DFT results

- tetragonal Ca<sub>2</sub>Cl<sub>2</sub>O<sub>3</sub>Si in No. 87: r²SCAN (remark: without LO-TO splitting) maximum zone-center phonon frequency (no LO-TO splitting) 1068 1/cm
- AgScP2O7 in P21/c: r²SCAN (remark: without LO-TO splitting) maximum zone-center phonon frequency (no LO-TO splitting) 1245 1/cm
- Ag2ZrTeO6 in R-3: r²SCAN (remark: without LO-TO splitting) maximum zone-center phonon frequency (no LO-TO splitting) 820 1/cm
- orthorhombic Cs<sub>2</sub>MnSnTe<sub>4</sub> in No. 70: r2SCAN+rVV10 (remark: without LO-TO splitting) maximum zone-center phonon frequency (no LO-TO splitting) 209 1/cm
- FeTaMoO₆ in P4₂nm, no. 102: r2SCAN+U (remark: without LO-TO splitting) maximum zone-center phonon frequency (no LO-TO splitting) 862 1/cm
- monoclinic Nb<sub>2</sub>O<sub>7</sub>Ti in No. 8: r²SCAN (remark: has imaginary modes; without LO-TO splitting) maximum zone-center phonon frequency (no LO-TO splitting) 1038 1/cm; vs measured: Nb2O7Ti (monoclinic Wadsley-Roth, C2/m): highest zone-centre phonon 998.1 cm⁻¹ (powder, nanostructure, Raman spectroscopy)
- triclinic Bi<sub>2</sub>CaF<sub>12</sub> in No. 2: r2SCAN+rVV10 (remark: without LO-TO splitting) maximum zone-center phonon frequency (no LO-TO splitting) 599 1/cm
- monoclinic GeTe<sub>6</sub>Ti in No. 12: r2SCAN+rVV10 (remark: without LO-TO splitting) maximum zone-center phonon frequency (no LO-TO splitting) 293 1/cm
- trigonal CrIrO<sub>6</sub>Y in No. 163: r2SCAN+U (remark: without LO-TO splitting) maximum zone-center phonon frequency (no LO-TO splitting) 717 1/cm
- Gd2NCl3 in Pbcn: r²SCAN (remark: without LO-TO splitting) maximum zone-center phonon frequency (no LO-TO splitting) 607 1/cm
- cubic N<sub>8</sub>ScZr<sub>6</sub> in No. 225: r²SCAN (remark: without LO-TO splitting) maximum zone-center phonon frequency (no LO-TO splitting) 605 1/cm
- tetragonal As<sub>2</sub>BiMnO<sub>8</sub> in No. 119: r2SCAN+U (remark: has imaginary modes; without LO-TO splitting) maximum zone-center phonon frequency (no LO-TO splitting) 849 1/cm